| formula | space group | method | remark | result | expt. |
|---|---|---|---|---|---|
| intermetallic Y3Sc2Zn3 | Immm | r²SCAN | - | ε_1 at 633 nm 0.84; optical dielectric constant (imaginary part, 633 nm) 16 | - |
| Mg2CoGa8 | P4/mmm | r²SCAN | - | Co–Ga nearest-neighbor distance 2.43 Å; smallest gallium–gallium separation d_min 2.61 Å; Mg–Ga nearest-neighbor distance 2.87 Å | - |
| SrMg2Au2 | I4/mmm | r²SCAN | - | N(E_F) including spin-orbit coupling 0.47 per eV per atom | - |
| intermetallic HfZr6In5 | P2/m | r²SCAN | - | L* (CIELAB colour) 76; CIE a* 1; b* 2; CIELAB chroma C* 3 | - |
| Ba3Ce2NpN6 | C2/m | r²SCAN | - | cell volume per atom 18.2 Å^3/atom | - |
| intermetallic Y2CuSn | P2_1/m | r²SCAN | - | PDOS(E_F) of yttrium 4d orbitals per eV per atom of Y 0.69; PDOS(E_F) of copper 3d orbitals per eV per atom of Cu 0.073; PDOS(E_F) of tin 5s orbitals per eV per atom of Sn 0.009; PDOS(E_F) of tin 5p orbitals per eV per atom of Sn 0.13 | - |
| K6BrF5 | C2/m | r²SCAN | - | conduction-band effective mass 0.52 m_e | - |
| C10H16ClN | P2_1 | r2SCAN+rVV10 shifted to the HSE06 gap | - | direct absorption onset at α = 1 μm⁻¹ 5.58 eV; computed onset–gap separation (E_onset − E_gap) 0.14 eV; direct absorption onset at α = 10 μm⁻¹ 5.68 eV; α_dir(589 nm) 0.00 per μm; ideal PCE at 0.5 μm absorber thickness (direct transitions only) 0.0 % | - |
| intermetallic YNiSn2 | Immm | r²SCAN | - | L* (CIELAB colour) 77; CIE a* 1; b* 2; CIELAB chroma C* 3 | - |
| CsTiSn2Cl8 (cesium titanium tin chloride) | P-1 | r2SCAN+U+rVV10 | - | in-plane hole effective mass 5.5 m_e; density of states effective mass of holes 3.5 m_e; hole effective density of states (Nv) at 300 K 1.6e+20 cm⁻³; E(VB) − E(VB−1) in the spin channel of the valence-band maximum 0.68 eV; ΔE to VB top of opposite spin 0.71 eV | - |
| HfTiCSe | P-3m1 | r²SCAN | - | L* (CIELAB colour) 72; CIE a* 1; b* 14; CIELAB chroma C* 14 | - |
| intermetallic Ca2IrPt3Sn4 | P-4m2 | r²SCAN | - | ε_1 at 633 nm -8.4; optical dielectric constant (imaginary part, 633 nm) 17 | - |
| Cs2TiF6 | P-3m1 | r²SCAN | - | band-gap shift per unit pressure 19.8 meV/GPa; computed bandgap volume deformation potential α_V -0.49 eV; computed hydrostatic deformation potential of the lowest direct gap (dE/d ln V) -0.48 eV; bulk modulus of elasticity 24.9 GPa | - |
| Cs2ZrCl6 (cesium zirconium chloride) | Fm-3m | r2SCAN+rVV10 | - | bulk elastic modulus 16 GPa | - |
| K3PuV2O8 (potassium plutonium vanadium oxide) | C2/m | r2SCAN+U | - | valence band edge splitting ΔE_v between spin channels 2.60 eV; spin splitting between the conduction band edges 0.21 eV | - |
| intermetallic CaLaIn2 | P4/mmm | r²SCAN | - | ε_1 at 633 nm -7.6; optical dielectric constant (imaginary part, 633 nm) 24 | - |
| Ba6ZnMn2Cl6F12 | P-3 | r2SCAN+U | - | net spin moment 0.37 μB/atom | - |
| Bi4As2S3 | P-3m1 | r2SCAN+rVV10 shifted to the HSE06 gap | - | ordinary refractive index at 589 nm 7.75; index of refraction along c at a wavelength of 589 nm 7.43 | - |
| PbReO4Cl | C2/m | r2SCAN+rVV10 | - | computed bandgap 3.31 eV | - |
| intermetallic Ba2ZnGa7 | P-4m2 | r²SCAN | - | L* (CIELAB colour) 81; CIE a* 1; b* -2; CIELAB chroma C* 2 | - |
| ErHBrCl | P-3m1 | HSE06 | 4f levels left out | computed minimum direct band gap 5.02 eV | - |
| Cs3Tb2Br9 (cesium terbium bromide) | R-3c | r2SCAN+rVV10 | - | splitting of the top two valence bands 0.06 eV | - |
| CdZr2TeO8 | Cmmm | r2SCAN + spin-orbit coupling | - | r2SCAN gap with SOC 2.79 eV | - |
| BaZnGe (barium zinc germanide) | P-6m2 | r²SCAN | - | cell volume per atom 27.5 Å^3/atom | BaZnGe (P63/mmc): volume 27.68 Å³/atom (diffraction) |
| AgCuF3 (silver copper fluoride) | Pbam | r2SCAN+U | - | heat of formation -1.60 eV/atom | - |
| HfTi2P (hafnium titanium phosphide) | Cmcm | r²SCAN | - | N(E_F) including spin-orbit coupling 0.72 per eV per atom; cohesive energy with SOC 5.62 eV/atom | - |
| intermetallic RhPt2Al2 | Cmmm | r²SCAN | - | N(E_F) including spin-orbit coupling 0.23 per eV per atom; cohesive energy with SOC 5.49 eV/atom | - |
| Mg4Cu3 | P6/mmm | r²SCAN | - | bulk elastic modulus 71 GPa | - |
| TaNiSe3 (tantalum nickel selenide) | Ama2 | r2SCAN+rVV10 | - | Drude plasma frequency 2.06 eV; √⟨v_F²⟩ 2.74 ×10⁵ m/s; interconnect figure of merit ρλ 33.5 ×10⁻¹⁶ Ω m²; minimum plasma frequency 1.09 eV; plasma frequency along the direction where it is highest 2.88 eV; best-axis ρλ 18.5 ×10⁻¹⁶ Ω m² | - |
| AuRhS2 (gold rhodium sulfide) | C2/c | HSE06 | - | computed bandgap 1.05 eV | - |
| Rb6AuBr3Cl2 | C2/m | r2SCAN+rVV10 | - | electron effective mass along b 0.42 m_e; c-axis electron effective mass 1.5 m_e; conduction-band effective mass along the bc-plane normal 5.5 m_e | - |
| Li2V2O5F2 | Cc | r2SCAN shifted to the HSE06 gap | - | long-wavelength refractive index 2.10; high-frequency dielectric constant 4.42; index of refraction at 589 nm 2.22; long-wavelength refractive-index anisotropy 0.208; optical anisotropy Δn (589 nm) 0.242; reciprocal dispersive power 12 | - |